DFT results

PBE gives orthorhombic ordered NiGe$_{0.5}$Si$_{0.5}$ [Pmm2, #25] (+1% uniaxial deformation along [100]) a lattice constant a of 3.237 Å, a lattice constant b of 3.231 Å, a lattice constant c of 4.805 Å, a density of 7.208 g/cm³, a mean distance to the nearest neighbour of 2.369 Å and a shortest distance from Si to its first shell of neighbours of 2.338 Å.

LAK gives orthorhombic hafnium tin oxide (HfSn$_{3}$O$_{8}$) [Pmmm, #47] (remark: doubtful: it includes the strain energy of another functional's geometry) a formation energy of -2.52 eV per atom.

MACE-MPA-0 (machine-learned potential) predicts that B20 RuGe [P2$_{1}$3, #198] has a formation energy of -0.29 eV per atom.

GW (G₀W₀@PBEsol) predicts that tetragonal ordered Hf$_{0.25}$Zr$_{0.75}$O$_{2}$ [P$\bar{4}$m2, #115] ((100) plane strained biaxially by +1.5%) has a computed smallest direct gap of 5.754 eV.

HSE06 gives a 2D slab of CdP$_{2}$SnS$_{6}$ an ionization potential of 6.04 eV.

PBEsol predicts that tetragonal Li$_{3}$PS$_{4}$ (lithium thiophosphate) [I$\bar{4}$2m, #121] (remark: without LO-TO splitting) has a highest zone-center phonon frequency of 529 cm⁻¹.

r2SCAN gives L10 PtFe [P4/mmm] (-4.5% biaxial strain in the (110) plane) (remark: not the ground state) a computed band gap of 0.00 eV.

rev-vdW-DF2 predicts that orthorhombic Al$_{2}$GaBN$_{4}$ [Pmm2, #25] (under an applied pressure of 2 GPa) has a mean electron effective mass of 0.33 electron masses.

PBEsol predicts that zincblende beryllium sulfide [F$\bar{4}$3m, #216] (remark: without LO-TO splitting) has a highest zone-center phonon frequency of 576 cm⁻¹.

r2SCAN gives orthorhombic Ba$_{2}$In$_{2}$O$_{5}$ (barium indate) [Ima2, #46] a formation energy of -2.32 eV per atom.

PBE gives orthorhombic PbSnO$_{3}$ (lead metastannate) [Amm2, #38] a longest distance from Sn to its first shell of neighbours of 2.137 Å.

In experiments on LaInO3 (Pnma), the volume is 13.97 Å³/atom (295 K, diffraction). MACE-MPA-0 (machine-learned potential) predicts that orthorhombic lanthanum indate [Pnma, #62] has a volume of 14.4 Å³ per atom.